## hexagonal gallium sesquisulfide, point defect Br_S (site 3 of 3), 1 in 18
r²SCAN+D4 results
calculated widest DOS gap near the Fermi level EF: 1.661 eV
calculated E_gap (HOMO-LUMO): 0.000 eV
observed: undoped Ga2S3 (α): band gap 3.42 eV (77 K, transmission and reflectivity)

## GaAl6As7 (R3, #146)
HSE06 results
calculated widest DOS gap near the Fermi level EF: 2.094 eV
calculated E_gap (HOMO-LUMO): 2.094 eV

## SrN6 (Fddd, #70), neutral point defect O_i, 56-atom cell
PBEsol results
calculated widest DOS gap near the Fermi level EF: 2.251 eV
calculated E_gap (HOMO-LUMO): 2.251 eV

## Cu2MnSiS4 (I-42m, #121), neutral point defect V_Mn, 32-atom cell
LDA results
calculated widest DOS gap near the Fermi level EF: 0.389 eV
calculated E_gap (HOMO-LUMO): 0.000 eV

## cubic spinel zinc gallate, point defect Se_Zn, 25% Se
HSE06 results
calculated widest DOS gap near the Fermi level EF: 2.093 eV
calculated E_gap (HOMO-LUMO): 2.093 eV

## InGa3Al2As6 (P1), neutral Li interstitial, 36-atom cell
r2SCAN results
calculated widest DOS gap near the Fermi level EF: 1.298 eV
calculated E_gap (HOMO-LUMO): 0.000 eV

## MgCdZnO3 (P-4m2, #115), neutral point defect V_O (next to 2 Cd and 2 Zn), 48-atom cell
HSE06 results
calculated widest DOS gap near the Fermi level EF: 1.563 eV
calculated E_gap (HOMO-LUMO): 1.563 eV

## BaS (barium sulphide) (R-3m, #166), neutral point defect S_i, under +0.8% of biaxial strain in the (111) plane, 32-atom cell
GW (G₀W₀@r²SCAN) results
calculated widest DOS gap near the Fermi level EF: 3.066 eV
calculated E_gap (HOMO-LUMO): 3.066 eV
observed: undoped BaS (NaCl type, Fm-3m): band gap 3.81 eV (single crystal, 2 K, indirect, X conduction band to Γ valence band)

## SrCaTi2N4 (P4mm, #99)
mBJ results
calculated widest DOS gap near the Fermi level EF: 1.598 eV
calculated E_gap (HOMO-LUMO): 1.598 eV

## cinnabar (mercuric sulfide), point defect Nb_Hg, 1 in 12
HSE06 results
calculated widest DOS gap near the Fermi level EF: 1.010 eV
calculated E_gap (HOMO-LUMO): 0.000 eV
observed: undoped HgS (P3221): band gap 2.0 eV

## Ca5MgS6 (C2/m, #12), neutral point defect O_i, 36-atom cell
DD-r²SCANH results
calculated widest DOS gap near the Fermi level EF: 4.349 eV
calculated E_gap (HOMO-LUMO): 4.349 eV

## Ga4PAsSb2 (I-4), S substituting for P, 1 in 4
HSE06 results
calculated widest DOS gap near the Fermi level EF: 0.990 eV
calculated E_gap (HOMO-LUMO): 0.000 eV

## GeSi5 (C2, #5), point defect Bi_Ge, 1 in 8
TASK results
calculated widest DOS gap near the Fermi level EF: 0.549 eV
calculated E_gap (HOMO-LUMO): 0.000 eV

## MgAg2SiSe4 (I-42m)
HSE06 results
calculated widest DOS gap near the Fermi level EF: 1.834 eV
calculated E_gap (HOMO-LUMO): 1.834 eV

## CaAl2O4 (monocalcium aluminate) (P21/m, #11)
HISS results
calculated widest DOS gap near the Fermi level EF: 7.869 eV
calculated E_gap (HOMO-LUMO): 7.869 eV

## LiZrPtGa (F-43m, #216), neutral point defect Ga_Zr, 32-atom cell
r2SCAN results
calculated widest DOS gap near the Fermi level EF: 0.660 eV
calculated E_gap (HOMO-LUMO): 0.000 eV

## KH3O2 (P21/c, #14), neutral point defect V_H (site 1 of 3), 24-atom cell
PBEsol results
remark: doubtful
calculated widest DOS gap near the Fermi level EF: 3.042 eV

## GeS2O8 (C2/m, #12), point defect F_O (site 2 of 3), 1 in 24
r²SCANh results
calculated widest DOS gap near the Fermi level EF: 2.149 eV
calculated E_gap (HOMO-LUMO): 1.797 eV
cell spin magnetic moment: 1 μ_B
largest on-site spin moment: 0.280 μ_B

## alpha-quartz germania (P3121, #152), point defect Mn_Ge, 1 in 9
HSE06 results
calculated widest DOS gap near the Fermi level EF: 2.984 eV
calculated E_gap (HOMO-LUMO): 2.984 eV
cell spin magnetic moment: 3 μ_B
largest on-site spin moment: 2.506 μ_B
observed: undoped GeO2 (hexagonal, quartz type, P3121): band gap 6.6 eV

## Fr3K2AgSb2 (R-3m, #166), neutral point defect V_K, 32-atom cell
PBE0 results
remark: doubtful: the k-mesh, or the interpolation on it, may be too coarse
calculated widest DOS gap near the Fermi level EF: 0.968 eV

## Na4AgI5 (R-3m, #166)
HSE06 results
calculated widest DOS gap near the Fermi level EF: 3.711 eV
calculated E_gap (HOMO-LUMO): 3.711 eV

## NaBaIrH6 (F-43m, #216)
mBJ results
calculated widest DOS gap near the Fermi level EF: 4.041 eV
calculated E_gap (HOMO-LUMO): 4.041 eV

## MnPbTeO6 (P312, #149), point defect F_O, 16.7% F
HSE06 results
remark: not the ground state
calculated widest DOS gap near the Fermi level EF: 3.167 eV
calculated E_gap (HOMO-LUMO): 3.167 eV
cell spin magnetic moment: 4 μ_B
largest on-site spin moment: 3.481 μ_B

## SrSnS3 (R-3)
PBEsol results
calculated widest DOS gap near the Fermi level EF: 1.594 eV
calculated E_gap (HOMO-LUMO): 1.594 eV

## BeCdGe2P4 (I-4, #82), point defect Pb_Ge (site 1 of 2), 1 in 10
N12-SX results
calculated widest DOS gap near the Fermi level EF: 1.664 eV
calculated E_gap (HOMO-LUMO): 1.664 eV

## Sn4PtS9Se (P3m1, #156), neutral point defect V_Sn (site 3 of 4), 45-atom cell
HISS results
calculated widest DOS gap near the Fermi level EF: 1.209 eV
calculated E_gap (HOMO-LUMO): 1.209 eV

## Ba4GaTaO8 (Cmmm), Rb substituting for Ba (site 1 of 2), 25% Rb
HSE06 results
calculated widest DOS gap near the Fermi level EF: 3.225 eV
calculated E_gap (HOMO-LUMO): 1.241 eV
cell spin magnetic moment: 1 μ_B
largest on-site spin moment: 0.845 μ_B

## In5GaN6 (P2, #3), point defect Al_In (site 2 of 3), 1 in 10
HSE06 results
calculated widest DOS gap near the Fermi level EF: 1.053 eV
calculated E_gap (HOMO-LUMO): 1.053 eV

## Y6TaNbO14 (C2/m, #12), neutral point defect V_Y (site 3 of 3), 44-atom cell
TASK results
calculated widest DOS gap near the Fermi level EF: 2.788 eV
calculated E_gap (HOMO-LUMO): 0.929 eV

## La3NTe3 (C2/m, #12)
revM11 results
calculated widest DOS gap near the Fermi level EF: 6.230 eV
calculated E_gap (HOMO-LUMO): 6.230 eV

## Be3CdZn2Te6 (P3m1), Br substituting for Te (site 2 of 6), 1 in 24
HSEsol results
remark: doubtful
calculated widest DOS gap near the Fermi level EF: 1.082 eV
cell spin magnetic moment: 0.500 μ_B
largest on-site spin moment: 0.023 μ_B

## Cd3SSeTe (Pm, #6), neutral point defect Te_i, 24-atom cell
DD-RSH-CAM results
calculated widest DOS gap near the Fermi level EF: 1.523 eV
calculated E_gap (HOMO-LUMO): 1.523 eV